W₂Mo₃S₉Se, neutral V_S defect (site 6 of 9) in a sheet, 30-site supercell | HISS (remark: doubtful) | CBM depth below vacuum 4.49 eV
MoNiCu2 (P4mm), (110) surface, 5.5 Å film | PET-OMat-S (machine-learned potential) | specific surface energy 2.19 J/m²
tetragonal SrSnO₃ (I4/mcm, no. 140) | HSE06 | volume 13.2 A^3/atom [experiment: SrSnO3 (Pnma): volume 13.13 Å³/atom (diffraction)]
TiV₄Cr (C2/m, no. 12), (010)-oriented surface, 10.4 Å thick layer | HSE06 | N(E) within ~0.2 eV of E_F 0.818 states/eV per atom
YSc₃Zn₈ (P3m1, no. 156), neutral V_Sc defect (next to 1 Sc, 3 Y and 12 Zn), 36-site supercell | HSE06 | N(E) within ~0.4 eV of E_F 0.507 states/eV per atom
BaHgAsF (P4/nmm) | SevenNet-0 (machine-learned potential) | volume 24.5 A^3/atom
Pb₄Cd₃S₃Se₄ (Cm, no. 8) | MS-B86bl (remark: doubtful: it includes the strain energy of another functional's geometry) | E_form -0.41 eV atom⁻¹
ZrTiAs₂Te₂ (Imm2, no. 44), neutral As_Ti defect, 30-site supercell | r2SCAN | N(E) within ~0.4 eV of E_F 0.311 states/eV per atom
Hf3NiGe2 (Pnma), (100) surface, 15.9 Å film | r2SCAN | ⟨d_NN⟩ 2.513 Å | extent of the slab's atomic coordinates along the surface normal 15.74 Å | minimum nearest-neighbour distance 2.355 Å
K3Na2I5 (Immm), Te substituting for I (next to 4 K and 2 Na), 1 in 15 | r²SCAN+D3(BJ)-ATM | net spin magnetization integrated over the cell 1 Bohr magnetons | maximum local spin moment 0.629 Bohr magnetons
Ti₂GaC MAX phase (P6₃/mmc, no. 194), Tl_Ga defect, 1 of 8 replaced | PBEsol | energy of substitution 0.77 eV
γ-TaNO | r2SCAN (remark: doubtful) | directionally averaged hole effective mass (harmonic mean) 1.144 m₀
La₅Ag₂Zn (I4/mcm, no. 140), neutral V_Zn defect, 32-site supercell | r2SCAN | average outward breathing displacement of the defect's nearest neighbours -0.123 Å | maximum atomic displacement in the host lattice 1.036 Å
ZrAu (P4/mmm, no. 123) | LDA | volume 18.6 A^3/atom
Zr₂Sn₃PtSe₆Te₆ (Cm, no. 8) | r²SCAN+D3(BJ) | E_form -0.61 eV atom⁻¹
L12 YPd₃, (111)-oriented surface, 11.7 Å thick layer | r²SCAN+SOC | N(E) within ~0.2 eV of E_F 0.392 states/eV per atom
Pb3Sn2SeTe4 (I4/mmm), (100) surface, 4.5 Å film | HISS | theoretical direct gap E_g,dir 1.695 eV
Al4P3As (Amm2), neutral As vacancy, 32-atom cell | LDA (remark: doubtful) | net spin magnetization integrated over the cell 0.408 Bohr magnetons | maximum local spin moment 0.026 Bohr magnetons
Zr₃Sn (Pm-3m, no. 221), (111)-oriented surface, 12.7 Å thick layer | PBEsol | specific surface energy 1.52 J/m²
W₈Ru (I4/mmm, no. 139), (110)-oriented surface, 13.3 Å thick layer | SCAN+rVV10 (remark: doubtful: it includes the strain energy of another functional's geometry) | specific surface energy 3.87 J/m²
MnAg₃Se₄ (I-42m, no. 121), Fe_Mn defect, 1 of 4 replaced | MACE-MPA-0 (machine-learned potential) | energy of substitution 0.71 eV
PtNiF₂ (R-3m, no. 166) | PBEsol (remark: without LO-TO splitting) | highest phonon wavenumber at q = 0 (without LO–TO splitting) 491 cm^-1
Au₃NbTe₄ (P-43m, no. 215), Se_Te defect, 1 of 16 replaced | r2SCAN | lattice parameter a 6.267 Å | mean dopant-site bond length (CN = 4) 2.595 Å | per-atom volume change ΔV/V_0 -0.627 %
Pd₂GeO₆, freestanding sheet | LAK | E_vac − E_VBM 8.27 eV